DFT results

formula; space group; case; theory; remark; result; measured
Mg4ZnS4Se; No. 1; -; PET-OMat-S (machine-learned potential); -; "Voigt–Reuss–Hill shear modulus 20.31 GPa; modulus of elasticity (Hill average) 54.21 GPa; polycrystalline Poisson's ratio ν (Hill average) 0.335; longitudinal sound speed in the polycrystalline material 5.558 km/s; polycrystalline transverse sound velocity 2.771 km/s; Debye temperature derived from elastic moduli 324.5 K"; -
HfPdCuIn; F-43m; -; GGA-PBEsol; -; lowest optical-branch frequency at the BZ center (negative for an imaginary mode) 116.0 cm-1; -
ZrSe3; -; sheet, +4.8% biaxial strain in its plane; DFT-LDA; -; calculated minimum direct band gap 0.872 eV; -
MgHg2Te3; No. 164; -; PBEsol+D3(BJ); doubtful: it includes the strain energy of another functional's geometry; E_f -0.25 eV per atom; -
carbon disulphide; No. 62; at 1.5 GPa; PBEsol+D3(BJ); -; volume per atom 20.7 A^3/atom; -
ZrHfSe2Te2; No. 10; under uniaxial strain of +3% in the [100] direction; vdW-DF3-opt1; -; volume per atom 28.0 A^3/atom; -
CoBiO; No. 166; -; r²SCAN; doubtful; electron spin polarization in an energy window around E_F -44.41 %; -
KSbN2; No. 227; -; DFT-LDA; -; E_f 0.35 eV per atom; -
Mg3ZnSeS2Te; Pmm2; Pmm2 order with 29% unlike pairs; PET-OMat-S (machine-learned potential); -; volume per atom 25.7 A^3/atom; -
BaCaAg4Ge2S8; P222; -; vdW-DF2; -; volume per atom 25.3 A^3/atom; -
SnPb2O4; No. 26; -; vdW-DF-cx; -; calculated band gap E_g 0.46 eV; -
silver(I) carbonate; No. 11; under uniaxial strain of +2% in the [001] direction; HSE; -; calculated band gap E_g 2.10 eV; Ag2CO3 (P21/m): optical gap 2.36 eV (from a Tauc plot for an indirect gap, at an unstated temperature, by diffuse reflectance, on a powder)
Zn4STe3; No. 156; -; Stillinger-Weber (force field); -; K_0 75 GPa; -
MgZrBi; No. 129; -; HSE; doubtful: it includes the strain energy of another functional's geometry; E_f -0.46 eV per atom; -
uranium(V,VI) oxide; No. 162; -; rVV10+U; -; net magnetic moment μ 0.18 μ_B/atom; -
Cr2ZnN; P63/mmc; -; MS0; -; volume per atom 10.3 A^3/atom; -
GaB4As3PSb; No. 1; at 12 GPa; r²SCAN; -; volume per atom 14.4 A^3/atom; -
TiAg; No. 221; constrained to the TiRu lattice; AM05; -; calculated band gap E_g 0.00 eV; -
tin(IV) selenide; No. 205; -; HSE; doubtful; calculated band gap E_g 0.26 eV; SnSe2 (1T layered hexagonal (trigonal), P-3m1): band gap 1.21 eV (77.6 K, scanning tunneling spectroscopy)
PbCaZnS3; No. 63; -; PET-MAD-S 1.6 (machine-learned potential); -; lowest optical-branch frequency at the BZ center (negative for an imaginary mode) -27.97 cm-1; -
Cs5AgO2Te; P4/mmm; -; r²SCAN; -; "Voigt–Reuss–Hill shear modulus 7.72 GPa; modulus of elasticity (Hill average) 20.44 GPa; elastic stiffness constant C11 33.54 GPa; elastic stiffness constant C12 8.85 GPa; elastic stiffness constant C13 13.40 GPa"; -
CeNi2P2; I4/mmm; -; LAK; doubtful: the average over energy may be far from the value at the Fermi level itself, and can even change the other way; density of states N(E) averaged over approximately E_F ± 0.2 eV 0.875 states/eV per atom; -
Au6In5Bi; R32; -; DFT-LDA; -; density of states N(E) averaged over approximately E_F ± 0.4 eV 0.369 states/eV per atom; -
MnCo4Fe4; I4/mmm; -; HSE; -; "density of states N(E) averaged over approximately E_F ± 0.2 eV 0.353 states/eV per atom; electron spin polarization in an energy window around E_F -35.76 %; largest local spin magnetic moment μ_spin 3.931 μ_B"; -
Pb7Se3Te4; No. 166; -; SCAN; -; volume per atom 32.0 A^3/atom; -
Ne; Fm-3m; at 4 GPa; PBEsol0; -; calculated minimum direct band gap 16.23 eV; Ne (solid, Fm-3m) at ambient pressure: band gap 21.58 eV
niobium diarsenide; No. 12; C2/m before relaxation; GGA-PBEsol; -; volume per atom 17.7 A^3/atom; volume 18.01 Å³/atom (295 K, diffraction)
C10H8Br2Cl2N2Pt; No. 2; -; HSE06+D3(BJ); doubtful; hole effective mass (harmonic mean over directions) 3.394 m₀; -
C5H8Te3; C2/c; at 2 GPa; rVV10; -; m_e* 0.55 m₀; -
SrCaO2; No. 164; ordered, space group P-3m1, 12% unlike pairs; HSE; -; E_f -2.74 eV per atom; -
In6GaAs6Sb; No. 160; -; r²SCAN; -; "lattice parameter along the a axis 4.323 Å; unit-cell parameter c 74.33 Å; ρ_calc 5.508 g/cm3; mean nearest-neighbor separation 2.635 Å; d_min(In–first shell) 2.629 Å; longest center-to-vertex distance in the In coordination polyhedron 2.746 Å"; -
MnRhAsO; Pmmn; spins up-up-down-down; WC; -; net magnetic moment μ 0.00 μ_B/atom; -